Computed values

HSE06@PBE predicts that CdSnO3 (R32) (lattice parameters set to ZnSnO3 values) has a calculated E_g (direct) of 2.675 eV. Measurements on unstrained CdSnO3 (Pnma) find a band gap of 3.0 eV (powder).
DFT-PBEsol predicts that hexagonal Gd2O3 (P-3m1) (-2% uniaxial strain along [11-20]) has a mean atomic volume of 13.8 Å3/atom. As measured, unstrained Gd2O3 (Ia-3) has a volume of 15.80 Å³/atom (293 K, diffraction).
DFT-PBE gives Ni2GeSi (P4/mmm) a length of lattice vector a of 2.781 angstrom, a cell length c of 6.570 angstrom, a calculated density of 7.125 g/cm³ and a mean nearest-neighbour (NN) spacing of 2.479 angstrom.
AM05+U gives MgCu2VO4 (P-6m2) (remark: doubtful) a DOS within ~0.2 eV of E_F of 0.107 states/eV per atom.
DFT-PBEsol gives RbGa3C5 (Amm2) a calculated density of 2.905 g/cm³, a mean nearest-neighbour (NN) spacing of 1.790 angstrom, a length of lattice vector a of 5.968 angstrom, a b of 4.871 angstrom, a cell length c of 13.95 angstrom and a Ga-site bond length averaged over the 3 nearest neighbours of 2.313 angstrom.
DFT-r2SCAN gives ScIn2AlN4 (P3m1) (on the lattice of ScIn2GaN4) (remark: without LO-TO splitting) a top zone-centre optical mode of 729 cm⁻¹.
DFT-PBEsol predicts that LiCaPbNbO6 (F-43m) has a calculated density of 5.495 g/cm³, a mean nearest-neighbour (NN) spacing of 2.152 angstrom, a length of lattice vector a of 8.121 angstrom and a Pb-site bond length averaged over the 6 nearest neighbours of 2.107 angstrom.
DFT-PBE gives a two-dimensional (2D) nanosheet of WSeTe (both in-plane lattice constants changed by +1.6%) (remark: without LO-TO splitting) a top zone-centre optical mode of 269 cm⁻¹.
DFT-PBE gives Mo (Im-3m) (at 20 gigapascals) a DOS within ~0.2 eV of E_F of 0.615 states/eV per atom and an average band velocity magnitude at E_F of 8.287 10⁵ m/s.
PET-OMAD-S (machine-learned potential) gives a two-dimensional (2D) nanosheet of InS (+4.5% uniaxial strain along the shortest lattice vector) (remark: without LO-TO splitting) a top zone-centre optical mode of 281 cm⁻¹.
Tersoff (force field) gives GeSi9 (Cm) (under uniaxial strain of +2% in the [010] direction) a mean atomic volume of 20.5 Å3/atom.
r2SCAN+D3(BJ) gives MgSn5O6 (Cm) (at 10 gigapascals) a mean atomic volume of 14.4 Å3/atom.